When CuAgAs2O4 (space group P1) is calculated with HLE16, the electron effective mass is 1.42 m_e.
We ran PBEsol on Hf1 Pd5 Sc4 (110) (space group P4/mmm) (9.2 Å film) and found that its surface energy is 1.39 J/m2.
When B replacing C (next to 2 Ta and 4 Ti) in C4 Ta1 Ti3 (space group Pm3̄m) (1 in 16) is calculated with r2SCAN, the lattice constant a is 4.375 Å, the mean distance from the doped site to its 6 nearest neighbours is 2.214 Å and the change in volume per atom is 0.647 %.
When Ca replacing Li in ferroelectric lithium metatantalate (space group R3c) (1 in 8) is calculated with r2SCAN (remark: doubtful), the substitution energy is -0.21 eV.
When Ga2 Rh2 Sr1 (100) (space group I4/mmm) (6.5 Å film) is calculated with r2SCAN, the mean distance to the nearest neighbour is 2.593 Å, the distance between the film's outermost nuclei is 4.448 Å and the shortest distance between two atoms is 2.383 Å.
We ran GAM on a neutral Cu interstitial defect in ordered BaZr₀.₅Ti₀.₅O₃ (space group Fm3̄m) (30-atom cell, from the pure elements) (remark: doubtful: it includes the strain energy of another functional's geometry) and found that its formation energy is 5.42 eV.
We ran r2SCAN+rVV10 on a neutral Mo antisite on the Se site (site 4 of 4) in Mo2 Nb1 Se8 W1 (space group Imm2) (24-atom cell, from the pure elements) and found that its formation energy is 3.84 eV.
When As substituting for O in CdO (space group Fm-3m) (12.5% As) is calculated with SCAN, the density of states within about 0.4 eV of the Fermi level is 0.278 states/eV per atom.
When Br substituting for Te (site 1 of 3) in Hg2SeTe (space group P3m1) (1 in 9) is calculated with N12, the substitution energy is -0.21 eV.
We ran PET-MAD-S 1.6 (machine-learned potential) on Cu1 La1 Ni1 Si2 (space group I4̄m2) and found that its volume is 16.5 Å³/atom.
When Ga3 Ru1 Zr2 (101̄0) (space group P6₃/mmc) (9.0 Å film) is calculated with vdW-DF3-opt2, the work function is 3.90 eV.
We ran PBEsol on Ni1 P7 Zn4 (space group P1) (close pair) (remark: doubtful: the reference from which the result counts may be unsound) and found that its interaction energy of the pair (negative for attraction) is -1.964 eV.
When the (110) surface of YAu4Sn (space group P4/mmm) (10.3 Å film) is calculated with HSE06, the density of states within about 0.2 eV of the Fermi level is 0.333 states/eV per atom.
We ran r2SCAN on Ga2 N1 P1 (space group P4̄m2) and found that its lattice constant a is 3.555 Å and its lattice constant c is 9.723 Å.
When W substituting for Lu in zircon-type LuVO4 (space group I41/amd) (16.7% W) is calculated with r2SCAN, the net spin moment of the cell is 3 μB and the largest spin moment on one atom is 0.726 μB.
When a neutral Co vacancy in FeCo2S4 (space group I41/amd) (28-atom cell) is calculated with AM05, the density of states within about 0.4 eV of the Fermi level is 0.694 states/eV per atom.
We ran rVV10 on a freestanding sheet of SbP (antimony monophosphide) (space group R3m) (2 layers) and found that its cleavage energy is 0.73 J/m2.
We ran LDA on As6 La5 Y1 (space group C2/m) and found that its computed band gap is 0.00 eV.
We ran HSE06 on As2 Ba2 Mn3 O2 (100) (space group I4/mmm) (7.8 Å film) (remark: not the ground state) and found that its computed band gap is 0.00 eV.
When O8 Sr1 V3 (110) (space group C2/m) (4.7 Å film) is calculated with r2SCAN, the ionization potential is 6.19 eV.
When Mg4HgPbSe4Te2 (space group Cm) is calculated with LDA (remark: doubtful), the electron effective mass is 0.21 m_e.
When the neutral Ni vacancy in Nb3 Ni1 (space group Pm3̄n) (32-atom cell, Ni-rich) is calculated with HSE06 (remark: doubtful: it includes the strain energy of another functional's geometry), the formation energy is 3.42 eV.
We ran PBEsol on Si replacing Al in Al1 Fe2 Ta1 (space group P4/mmm) (1 in 8) and found that its substitution energy is -0.23 eV.
In the lab, InSe (P-6m2) shows a band gap of 1.31 eV (4 K, near-band-edge photoluminescence peak). When epsilon-InSe (space group P-6m2) is calculated with HSE12, the computed widest gap near the Fermi level is 1.414 eV and the computed gap between filled and empty levels is 1.414 eV.